First-principles data

formula	symmetry	system	method	result	expt.
C1 Fe2 Ti2	Fd-3m, #227	-	DFT-r2SCAN	density 5.95 g/cm3; energy relative to competing phases 159 meV per atom; cohesive energy 5.64 eV per atom; electronic DOS g(EF) 0.29 per eV per atom	-
Cu3NbO4	P1	-	DFT-r2SCAN	calculated band gap 0.71 eV	-
Sc2Cr3S12	P321	-	DFT-r2SCAN	calculated band gap 0.23 eV	-
Cu2 S3 Se1 Si1 Zn1(221) surface	Cm, #8	-	DFT-r2SCAN	surface energy σ 0.55 J m⁻²	-
Ca2 Li1 N2 Ni1	P4_2/mnm, #136	-	DFT-PBEsol	enthalpy of formation -0.70 eV per atom	-
Cu4 Mn1 O6 Ti1	Cm, #8	-	r²SCAN+U	maximum atomic magnetic moment μ_max 3.33 μ_B; volume magnetization μ0M 0.00 T; energy change from FM to the most stable non-FM ordering -22 meV per magnetic atom	-
Al1 Nb1 O6 Pt1	P-42_1m, #113	-	DFT-r2SCAN	calculated minimum vertical gap between the valence and conduction bands 1.70 eV	-
Al2 Ni1 O4	I-42d, #122	-	DFT-r2SCAN	G 118 GPa; Young's modulus (Y) 302 GPa	-
B1 Ni6 Si2(20-21) surface	P-62m, #189	non-spin-polarized	DFT-r2SCAN	surface energy σ 2.21 J m⁻²	-
Ra2Ge	Fm-3m	(111) surface	DFT-r2SCAN	WF 1.85 eV	-
Cu2 La2 O5	Pmmn, #59	-	r²SCAN+U	maximum atomic magnetic moment μ_max 0.63 μ_B; volume magnetization μ0M 0.00 T; energy change from FM to the most stable non-FM ordering -34.2 meV per magnetic atom	-
C2 La2 O7	P1, #1	-	the learned potential PET-MAD, at its own relaxed structure and not DFT's	V0 (MLIP-relaxed structure) 13.42 Å3/atom; ML-potential energy of formation for structures optimised with the same potential -2.612 eV per atom; ML-potential decomposition energy (negative if stable, all structures relaxed with the same potential) 63 meV per atom	-
C1 F7 Ti1	P2, #3	-	PET-MAD, harmonic, on a structure that the potential relaxed and DFT didn't	minimum optical mode frequency at Γ from a machine-learning force field (MLFF, imaginary modes negative) -28 cm-1; highest zone-centre mode wavenumber from an ML force field neglecting LO/TO splitting 1286 cm-1; phonon ω_min over cell-doubling q (ML potential, < 0 if imaginary) -28 cm-1; frequency of the most unstable phonon mode with a machine-learned interatomic potential (negative, or 0 if all modes are stable) -28 cm-1; highest phonon frequency from a machine-learned interatomic potential 1293 cm-1	-
MnPd2	P4/mmm	-	DFT-r2SCAN	magnetization M 0.00 μB/atom	-
t-HfO2	-	gap: HSE06, wavelength: 589, thickness: 500	DFT-r2SCAN	calculated EP at the smallest direct gap 2.75 eV	-
Pd1 Si3	Pmc2_1, #26	non-spin-polarized	DFT-r2SCAN	density 4.45 g/cm3; cohesive energy 4.75 eV per atom; electronic DOS g(EF) 0.088 per eV per atom	-
C4 F12 P2	P-1, #2	-	GW (G₀W₀@r²SCAN)	calculated band gap 7.14 eV	-
Li5 Sb1 Se1(111) surface	I4_1md, #109	-	DFT-r2SCAN	surface energy σ 0.46 J m⁻²	-
Ba2 P4 Si1 Ti1	C2, #5	-	DFT-r2SCAN	calculated band gap 0.73 eV	-
Al1 N5 Zr3	Cmcm, #63	-	DFT-r2SCAN	calculated minimum vertical gap between the valence and conduction bands 0.62 eV	-
P2 S6 Zn1	I-42d, #122	-	TASK	calculated TASK band gap indirectness (E_dir − Eg) 0.10 eV	-
Mg2 Nb3 W5	R-3m, #166	-	DFT-r2SCAN	density 12.00 g/cm3; energy relative to competing phases 49 meV per atom; cohesive energy 6.25 eV per atom; electronic DOS g(EF) 0.45 per eV per atom	-
B2 Ge1 Mn5	I4/mcm, #140	-	DFT-r2SCAN	maximum atomic magnetic moment μ_max 2.65 μ_B; volume magnetization μ0M 1.44 T; absolute spin polarisation at the Fermi level 25 %; energy change from FM to the most stable non-FM ordering 39 meV per magnetic atom	-
Tl2HgS4	I-4	-	r²SCAN+rVV10	enthalpy of formation -0.19 eV per atom	-
Au2 Ni2 Se5	P2_1/m, #11	-	r²SCAN+rVV10	density 8.05 g/cm3; energy relative to competing phases 45 meV per atom; cohesive energy 3.65 eV per atom; electronic DOS g(EF) 0.25 per eV per atom	-
Mn1 O5 Sr2 Y1	P4/nmm, #129	-	r²SCAN+U	maximum atomic magnetic moment μ_max 3.13 μ_B; volume magnetization μ0M 0.00 T; energy change from FM to the most stable non-FM ordering -20 meV per magnetic atom	-
Ag2MnV3S8	P213	-	r²SCAN+rVV10	maximum atomic magnetic moment μ_max 3.35 μ_B; volume magnetization μ0M 0.36 T; absolute spin polarisation at the Fermi level 99 %; energy change from FM to the most stable non-FM ordering 32 meV per magnetic atom	-
alpha-RbN3	I4/mcm	-	DFT-r2SCAN	calculated band gap 4.70 eV	-
Pd7 Se4	P2_12_12, #18	-	DFT-r2SCAN	G 29 GPa; Young's modulus (Y) 81 GPa	-
Al16 Fe7 Nb6	Fm-3m, #225	-	DFT-r2SCAN	enthalpy of formation -0.31 eV per atom	-
Ga3ZrO6	R-3	-	DFT-r2SCAN	magnetization M 0.00 μB/atom	-
Cu1 Fe1 O2	I-4m2, #119	-	r²SCAN+U	magnetization M 0.00 μB/atom	Cu1 Fe1 O2 (delafossite, rhombohedral, R-3m): saturation moment per atom = 1.25 μB (powder, in a saturating field, 8 K, pulsed-field magnetization)